Calculations on monoclinic SrO6Br2 (#15) with GGA-PBEsol yield a min. optical phonon freq. at Γ (imag. as negative) of 62.77 1/cm, an orientationally averaged electronic relative permittivity ε_r,∞ of 3.208 and a directionally averaged long-wavelength refractive index of 1.791.
With GW (G0W0 from PBEsol), we obtain for monoclinic C4H4O2 (#4) (+3% (001) biaxial strain, out-of-plane dimension fixed) a theoretical direct gap E_g,dir of 7.033 eV.
With r²SCAN, we obtain for Cu4Zn2SiGeS8 (C2) (+1% uniaxial strain along [010]) a volume per atom of 18.3 Å^3/atom.
With r²SCAN, we obtain for cubic Ti6ZnGa (#200) (biaxially strained by +4.5% in the (001) plane) a calculated density of 5.114 g/cm³, a ⟨d_NN⟩ of 2.624 Å, a shortest center-to-vertex distance in the Zn coordination polyhedron of 2.798 Å, a longest Zn bond length in the first coordination shell of 2.942 Å and a relative change in the (001) interplanar spacing of -2.269 %.
With r²SCAN, we obtain for triclinic C12H10Cl2ZnN2O4 (#2) a m_e* of 2.56 m₀.
Calculations on orthorhombic Cu2MoSe4 (#40) with rev-vdW-DF2 yield a volume per atom of 19.7 Å^3/atom.
With MACE-MPA-0 (machine-learned potential), we obtain for Pd4AgGa (Cmmm) (remark: without LO-TO splitting) a top zone-centre optical mode of 196 1/cm.
Calculations on tetragonal Hf3Mo2C3N2 (#139) with GGA-PBEsol yield a near-Fermi-level density of states (DOS, window half-width ≈ 0.2 eV) of 0.422 states/eV per atom.
With r²SCAN, we obtain for Pb2MgSnS4 (R-3m) a m_e* of 0.29 m₀.
In the lab, unstrained Cu2ZnSnSe4 (kesterite, I-4) shows a band gap of 1.05 eV (300 K, direct). Calculations on kesterite Cu2ZnSnSe4 (I-4) (-3% uniaxial strain along [100]) with r2SCAN0 yield a theoretical direct gap E_g,dir of 1.547 eV.
Calculations on triclinic C6H10Br2HgN2S4 (#2) (under 1.5 GPa pressure) with rVV10 yield a theoretical direct gap E_g,dir of 2.514 eV.
With MACE-MPA-0 (machine-learned potential), we obtain for NbWPd8 (P4/m) a volume per atom of 15.5 Å^3/atom.
Calculations on BaVS3 (Pm-3m) (at 2 GPa) with r²SCAN yield a near-Fermi-level density of states (DOS, window half-width ≈ 0.2 eV) of 0.655 states/eV per atom and a spin polarisation of the electronic states near the Fermi level of 86.26 %.
Calculations on tetragonal CdTiGa2 (#123) with GGA-PBEsol yield a min. optical phonon freq. at Γ (imag. as negative) of 116.4 1/cm.
Calculations on orthorhombic MnZn3Te2Se2 (#35) (lattice fixed to that of MnNi3Te2Se2) with r²SCAN yield a θ_D from the mean sound velocity of 283.1 K.
With HSE, we obtain for monoclinic SrCaAs4 (#12) a min. optical phonon freq. at Γ (imag. as negative) of 52.09 1/cm.
Calculations on Ti5Cu6Al (Immm) with GGA-PBEsol yield a near-Fermi-level density of states (DOS, window half-width ≈ 0.4 eV) of 0.932 states/eV per atom, a spin polarisation of the electronic states near the Fermi level of 7.52 %, a Voigt–Reuss–Hill shear modulus of 45.96 GPa, a VRH Young's modulus of 124.5 GPa, a maximum spin magnetic moment on a single atom of 0.745 μ_B and an isotropic Poisson ratio (VRH) of 0.355.
With MS0, we obtain for C2As2F12N2Te4 (P21/c) (at 2 GPa) (remark: doubtful) a directionally averaged hole effective mass (harmonic mean) of 3.384 m₀.
With HSE, we obtain for monoclinic Ga2B3N5 (#8) (biaxially strained by -1.5% in the (010) plane) a theoretical band gap of 4.44 eV.
Calculations on orthorhombic MgRuIn (#38) with HSE (remark: without LO-TO splitting) yield a top zone-centre optical mode of 338 1/cm.
With r²SCAN, we obtain for tetragonal Pb4MgS3Se2 (#107) a m_e* of 0.28 m₀.
Calculations on Ni5Sn2 (P4/mmm) with MACE-MPA-0 (machine-learned potential) (remark: without LO-TO splitting) yield a top zone-centre optical mode of 231 1/cm.
Calculations on monoclinic GaIn3As2Sb2 (#6) with rev-vdW-DF2 yield a volume per atom of 30.7 Å^3/atom.
As measured, unstrained BiFeO3 (R3c) has a volume of 12.47 Å³/atom (295 K, diffraction). With r²SCAN, we obtain for alpha-BiFeO3 (biaxially strained by -1% in the (11-20) plane) a volume per atom of 12.3 Å^3/atom.